compound  space group  method  result  measured
V3Fe5Zn2  Cm  r²SCAN  density 7.41 g/cc; decomposition energy ΔE_d (compound minus competing phases) 60 meV atom⁻¹; cohesive energy per atom 4.09 eV/atom; density of states at the Fermi energy 0.44 per eV per atom  -
Ba2V5Sb5  I4/m  r²SCAN  atomic volume 29.3 Å³ per atom  -
Bi2UO6 (bismuth uranate)  P-3m1  HSE06  calculated min. direct gap 3.14 eV  -
Cd2AlAsS2  R3m  HSE06  calculated bandgap 2.02 eV  -
Au2VSb  I4/mmm  r2SCAN+rVV10  atomic volume 19.1 Å³ per atom  -
MgMn2MoO6  Ibca  r2SCAN+U  site magnetic moment (max.) 4.12 μB; net magnetization 0.21 T; E(lowest non-FM order) − E(FM) -11 meV per magnetic atom  -
ZnTa2O5  P1  r²SCAN  magnetic moment per atom 0.00 μB per atom  -
CoB2O4  C2/c  r2SCAN+U  site magnetic moment (max.) 2.62 μB; net magnetization 0.00 T; E(lowest non-FM order) − E(FM) -6 meV per magnetic atom  -
AgGaS2 (AGS)  P3m1  r²SCAN  atomic volume 18.9 Å³ per atom  AgGaS2 (I-42d): volume = 21.15 Å³/atom (diffraction)
Ag2MnSe3S  P21/c  r2SCAN+rVV10  calculated bandgap 0.00 eV  -
NaGaCr2O4  P-3m1  r2SCAN+U  density of states at the Fermi energy 0.02 per eV per atom  -
MnCo2Ga4  P4/mmm  r²SCAN  K_0 110 GPa  -